According to SevenNet-l3i5 (machine-learned potential), Ba₂RuNbO₆ in P4/mmm, No. 123 has a volume of 13.9 Å³ per atom.
At the PET-OMAD-S+D3(BJ) (machine-learned potential) level, BaK₂S₂ in P-3m1, No. 164 (+0.5% [11-20] uniaxial strain) shows a volume of 30.2 Å³ per atom.
At the DFT (r2SCAN) level, GeSnSTe in P4/mmm (at 2 GPa) shows a volume of 25.4 Å³ per atom.
At the DFT-PBE level, Fe₂AlB₂ MAB phase shows a volume of 9.2 Å³ per atom. In the lab, it shows a volume of 9.28 Å³/atom (diffraction).
According to PBE+D3(BJ), TaMo3S7Te in Cm has a volume of 18.5 Å³ per atom.
According to DFT-PBE, ScPb₂SbO₆ in P4/mmm, No. 123 (under 4 GPa) has a volume of 13.4 Å³ per atom.
At the DFT-PBE level, ScPb₂TaO₆ in Pmm2, No. 25 (-1% [100] uniaxial strain) shows a volume of 14.2 Å³ per atom.
According to DFT (LDA), NaNbSeS in P-6m2, No. 187 (-1.5% [0001] uniaxial strain) has a volume of 17.9 Å³ per atom.
According to DFT (r2SCAN), rock-salt ZrN in Fm-3m has a volume of 12.1 Å³ per atom. As measured, it has a volume of 11.99 Å³/atom (diffraction).
At the GFN1-xTB (tight binding) level, SnSi₅Ge₆ in C2, No. 5 (+3% [010] uniaxial strain) shows a volume of 24.0 Å³ per atom.
At the PET-OMat-S (machine-learned potential) level, Sr₂ZrSnO₆ in I4/m, No. 87 (biaxial ε∥ = -2%, (110) plane) shows a volume of 13.6 Å³ per atom.
At the DFT-PBE level, alpha-Sn in Fd-3m shows a volume of 36.6 Å³ per atom. In the lab, Sn (Fd-3m) shows a volume of 34.19 Å³/atom (diffraction).
According to PET-MAD-S 1.6 (machine-learned potential), Pt6GeSi2 in P31m (+0.75% biaxial strain in the (0001) plane) has a volume of 15.2 Å³ per atom.
At the SevenNet-l3i5 (machine-learned potential) level, ZrHfCN in R3m, No. 160 shows a volume of 12.4 Å³ per atom.
According to DFT (LDA), SnGe₃Se₄ in Cm, No. 8 has a volume of 23.2 Å³ per atom.
At the PET-MAD-S 1.6+D3(BJ) (machine-learned potential) level, 1T-HfS2 in P-3m1 (-1% biaxial strain in the (0001) plane) shows a volume of 22.0 Å³ per atom.